We ran r2SCAN on hexagonal Ru$_5$Ni$_3$ in P$\bar{6}$m2 and found that its density of states within about 0.4 eV of the Fermi level is 1.149 states/eV per atom.
We ran r2SCAN on a neutral $\mathrm{Ga_{La}}$ center in tetragonal La$_2$AuGa$_7$ in P$\bar{4}$m2 (supercell of 30 atoms) and found that its density of states within about 0.4 eV of the Fermi level is 0.296 states/eV per atom.
Measurements on Ga0.5In0.5As (alloy, F-43m) find a band gap of 0.72 eV (polycrystal, 300 K, direct, n = 5e16 to 2.5e18 cm-3, photoconductivity). We ran optB88-vdW on the (110) surface of orthorhombic GaInAs$_2$ in Pmc2$_1$ (t$_{film}$ = 10.7 Å) and found that its calculated smallest direct gap is 0.765 eV.
We ran HSE12s on the (110) surface of triclinic Lu$_4$Hf$_3$O$_{12}$ in P$\bar{1}$ (t$_{film}$ = 7.8 Å) and found that its ionization energy is 7.27 eV.
We ran AM05 on tetragonal Y$_3$TaPt$_{12}$ in P4/mmm and found that its density of states within about 0.4 eV of the Fermi level is 0.473 states/eV per atom.
When the (11-20) surface of SrPdSb in P63/mmc (11.2 Å film) is calculated with PBEsol, the calculated band gap is 0.00 eV.
When the (110) surface of Zr2RuZn in P4/mmm (6.9 Å film) is calculated with HSE06, the calculated band gap is 0.00 eV.
When a $\mathrm{Pb_{Si}}$ center in stishovite (SiO$_2$) in P4$_2$/mnm (substitution level 1/16) is calculated with LDA (remark: doubtful: it includes the strain energy of another functional's geometry), the substitution energy is 9.77 eV.
When the (11$\bar{2}$0) surface of trigonal MgAs$_2$O$_6$ in P$\bar{3}$1m (t$_{film}$ = 7.2 Å) is calculated with SCAN+rVV10 (remark: doubtful: it includes the strain energy of another functional's geometry), the surface energy is 1.63 J/m2.
When the (110) surface of YMoN3 in P21/m (11.9 Å film) is calculated with LDA (remark: doubtful: it includes the strain energy of another functional's geometry), the surface energy is 1.18 J/m2.
When the (11-20) surface of Sr2RhGa in R3m (4.3 Å film) is calculated with r2SCAN (remark: doubtful), the density of states within about 0.2 eV of the Fermi level is 0.664 states/eV per atom.
When a $\mathrm{Y_{Sr}}$ center in cubic SrAg$_5$ in F$\bar{4}$3m (substitution level 1/4) is calculated with LAK (remark: doubtful: it includes the strain energy of another functional's geometry), the substitution energy is 0.40 eV.
We ran r2SCAN+D3(BJ)-ATM on a $\mathrm{Bi_{Se}}$ center in a sheet of Sn$_2$S$_3$Se (substitution level 1/6) (remark: doubtful) and found that its ionization energy is 6.18 eV.
We ran AM05 on a neutral $\mathrm{V_{Sb}}$ center (site 2 of 6) in triclinic In$_4$Al$_3$AsSb$_6$ in P1 (supercell size: 28 atoms, reference: pure elements) (remark: doubtful: it includes the strain energy of another functional's geometry) and found that its formation energy is 2.69 eV.
We ran PBEsol on the (11$\bar{2}$0) surface of hexagonal CaY$_3$ in P$\bar{6}$m2 (t$_{film}$ = 7.2 Å) and found that its density of states within about 0.2 eV of the Fermi level is 1.958 states/eV per atom.
We ran mBEEF on In4Al4N2As3P3 in Cm (remark: doubtful: it includes the strain energy of another functional's geometry) and found that its energy of mixing from In2Al2NAs3 and In2Al2NP3 in the Amm2 structure is 7.201 meV/atom.
We ran HSE12s+SOC on the (110) surface of cubic PtGaGe in F$\bar{4}$3m (t$_{film}$ = 4.2 Å) (remark: doubtful: it includes the strain energy of another functional's geometry) and found that its surface energy is 1.06 J/m2.
We ran SOGGA on the (110) surface of orthorhombic Cs$_2$Pt$_3$Te$_4$ in Fmmm (t$_{film}$ = 12.1 Å) and found that its calculated band gap is 0.00 eV.
When a neutral $\mathrm{Te_{Pd}}$ center in rhombohedral Pd$_3$Te$_8$ in R$\bar{3}$ (supercell size: 33 atoms, chemical potential limit: Pd-rich) is calculated with rev-vdW-DF2 (remark: doubtful: it includes the strain energy of another functional's geometry), the formation energy is 2.28 eV.
When the (11$\bar{2}$0) surface of trigonal NaLiBe$_2$As$_2$ in P$\bar{3}$m1 (t$_{film}$ = 9.5 Å) is calculated with PBEsol, the surface energy is 0.63 J/m2.
When a $\mathrm{Re_{Ir}}$ center in L10 NbIr (substitution level 1/16) is calculated with r2SCAN, the density of states within about 0.4 eV of the Fermi level is 0.824 states/eV per atom.
We ran BEEF-vdW on the (110) surface of cubic TaRu$_2$In in Fm$\bar{3}$m (t$_{film}$ = 8.9 Å) and found that its work function is 4.60 eV.
We ran rVV10 on a $\mathrm{Rh_{Se}}$ center in beta-GaSe (substitution level 1/16) (remark: doubtful: the moment doesn't fit the electron count, so bands are partly filled on this k-mesh) and found that its net spin moment of the cell is 0.552 μB and its largest spin moment on one atom is 0.041 μB.
When an ultrathin sheet of monoclinic YHSe$_2$ in P2$_1$/m (N = 2 layers) is calculated with N12-SX, the calculated band gap is 2.73 eV.
When rhombohedral Sn$_2$TaSe$_6$ in R$\bar{3}$ is calculated with revTPSS, the calculated band gap is 0.00 eV.
When cubic LiNbOsSn in F$\bar{4}$3m is calculated with rev-vdW-DF2 (remark: doubtful: it includes the strain energy of another functional's geometry), the formation energy is -0.16 eV/atom.
When a $\mathrm{Cd_{Ag}}$ center in hexagonal Au$_3$Ag$_2$In$_3$ in P6$_3$/mcm (substitution level 1/8) is calculated with PBEsol, the density of states within about 0.4 eV of the Fermi level is 0.286 states/eV per atom.
Experiment gives bulk NbNi2Al (Fm-3m) a band gap of 0 eV (a metal, no gap). When the (110) surface of tetragonal NbNi$_2$Al in P4/mmm (t$_{film}$ = 5.9 Å) is calculated with HISS, the calculated band gap is 0.00 eV.
When a neutral $\mathrm{Sn_{i}}$ center in cubic ZnSn$_2$ in Fm$\bar{3}$m (supercell size: 24 atoms, chemical potential limit: Sn-rich) is calculated with r2SCAN+SOC (remark: doubtful), the formation energy is 2.00 eV.
We ran HSE06 on the (100) surface of Hf2TiCrN4 in I-4m2 (10.9 Å film) (remark: doubtful) and found that its calculated band gap is 0.00 eV.
We ran r2SCAN on a neutral $\mathrm{V_{Rb}}$ center in tetragonal CsRbTe in P4/nmm (supercell of 24 atoms) and found that its mean outward shift of the defect site's first shell of neighbours is 0.138 Å and its largest shift of a host atom is 0.232 Å.
We ran r2SCAN on a neutral $\mathrm{V_{P}}$ center (site 1 of 4) in trigonal Al$_3$NP$_2$ in P3m1 (supercell of 48 atoms) and found that its mean outward shift of the defect site's first shell of neighbours is 0.179 Å.